Simulation summary

crystal	symmetry	case	theory	result	experimental value
ZrSnPt2Se8	P1	+2% biaxial strain in the (001) plane	LDA	theoretical min. direct gap 0.792 eV	-
Ti3Cu4	I4/mmm	under uniaxial strain of -1.5% in the [110] direction	SOGGA	net magnetization 0.05 μB/atom	-
ScOs2	Fd-3m	-	MACE-MPA-0 (machine-learned potential)	bulk modulus 253 GPa	-
C10H8BCl2N2	P-1	-	BEEF-vdW	atomic volume 12.3 Å3/atom	volume = 11.18 Å³/atom (100 K, diffraction)
SrMnZnP	P4/nmm	-	r²SCAN+rVV10	net magnetization 0.51 μB/atom	-
ZrTiPd2Si4	Pm	ε_biax = -1.5% in the (001) plane	r2SCAN	density of electronic states g(E) within roughly 0.2 eV on either side of the Fermi level 0.396 states/eV per atom; E_strain 4.067 meV/atom; average of the two in-plane principal stresses (tension taken as positive) -2.757 GPa	-
W5Mo	C2/m	-	PBEsol	density of electronic states g(E) within roughly 0.2 eV on either side of the Fermi level 0.489 states/eV per atom	-
Mg3Hg5S8	R3m	-	HSE06	theoretical min. direct gap 1.290 eV	-
CIN	P4/nmm	-	PET-MAD-S 1.6+D3(BJ) (machine-learned potential)	atomic volume 26.8 Å3/atom	-
In2PbCl2Br2	C2/m	-	optB88-vdW	theoretical min. direct gap 1.833 eV	-
Sc2InO	R-3m	-	MACE-MPA-0 (machine-learned potential)	atomic volume 17.1 Å3/atom	-
W3Si4	I4/mmm	-	PBEsol	lowest Γ-point phonon frequency excluding acoustic modes (imaginary reported as negative) 128.0 cm-1	-